Q: What does DFT-r2SCAN give for BaCrF6 (R-3m) (+0.5% biaxial strain in the (0001) plane) (remark: doubtful: the run may have ended in a false, metastable or unconverged electronic or spin state)?
A: The lowest zone-centre optic mode frequency (negative when imaginary) is -635.2 cm^-1.

Task: estimate the DFT-r2SCAN result for ordered Ca2AsBr0.5I0.5 (R-3m) (+3% [11-20]/[1-100] shear strain).
Answer: static dielectric constant 12.3

Task: estimate the DD-r2SCANH result for CaC2-type BaO$_2$.
Answer: calculated smallest valence-to-conduction band gap at the same k-point 5.151 eV

Q: What does PET-MAD-S 1.6 (machine-learned potential) give for Zr2PtPd (Cmmm) (remark: without LO-TO splitting)?
A: The highest-frequency Γ mode without LO–TO splitting is 215 cm^-1.

Task: estimate the DFT-r2SCAN result for Ga$_3$As$_2$Sb (Cm, no. 8).
Answer: lowest zone-centre optic mode frequency (negative when imaginary) 52.61 cm^-1

Task: estimate the DFT-r2SCAN result for ordered BaSe$_{0.25}$Te$_{0.75}$ (Pmmm, no. 47) (at a pressure of 1.5 GPa).
Answer: static dielectric constant 11.6

Q: What does DFT-HSE06 give for zinc-blende MgSe (F$\bar{4}$3m, no. 216) ((111) in-plane biaxial strain of +2.4%, no out-of-plane cell relaxation)?
A: The calculated band gap is 3.31 eV.
In experiments on unstrained MgSe (zinc blende, F-43m), the band gap is 4.05 eV (300 K).

Task: estimate the AM05 result for Cs$_5$HBr$_4$ (C2/m, no. 12).
Answer: calculated band gap 3.13 eV

Q: What does WC give for TaNb3C4 (Pm-3m)?
A: The heat of formation is -0.64 eV atom⁻¹.

Task: estimate the DFT-r2SCAN result for TiSi$_3$C$_4$ (R3m, no. 160) (at a pressure of 8 GPa).
Answer: unit-cell parameter a 3.090 Å, lattice parameter c 30.82 Å, mass density 3.522 g/cc, average nearest-neighbor distance ⟨d$_{NN}$⟩ 1.882 Å, d$_{min}$(Ti–first shell) 1.962 Å and longest Ti–neighbour distance in the first coordination sphere 2.052 Å

Q: What does DFT-r2SCAN give for ordered In$_{0.5}$Al$_{0.5}$N (R$\bar{3}$m, no. 166) (at a pressure of 6 GPa)?
A: The relative volume variation is -2.501 %.

Q: What does PET-MAD-S 1.6 (machine-learned potential) give for BeSiN2 (I-42d)?
A: The cell volume per atom is 8.6 A^3/atom.
When BeSiN2 (Pna21) is measured, the volume is 8.36 Å³/atom (diffraction).